bismuthinite (Bi2S3) (Pnma): calculated and measured properties

Static dielectric constant. Measurements give 100 (single crystal). Calculations give 59.3 with PBE0, 65.9 with revPBE+D3, 65.6 with r²SCAN+D4, 65.8 with r²SCAN+rVV10, 67.6 with PBE+D3, 63.7 with r2SCAN, 67.2 with PBEsol, 65.7 with r²SCAN+D3, 63.5 with r²SCANh, 65.8 with r²SCAN and r²SCAN+rVV10, 69 with LDA, 61.7 with r²SCAN0, 59.1 with HSE06 and 62.7 with PBE.

Mean speed of sound. Experiment gives 1.781 km/s. Calculations give 1.86 km/s with r²SCAN+rVV10.

Electron mass. Experiment gives 0.76 m_e (polycrystal, 3.4e+19 carriers per cm³, 295 K). Calculations give 0.506 m_e with rev-vdW-DF2, 0.483 m_e with r²SCAN+rVV10, 0.337 m_e with SCAN, 0.401 m_e with LDA, 0.43 m_e with PBE+D3(BJ), 0.338 m_e with RPBE, 0.51 m_e with r²SCAN+D4, without spin-orbit coupling, 0.357 m_e with TPSS, 0.334 m_e with PBE and 0.49 m_e with r²SCAN+D3(BJ).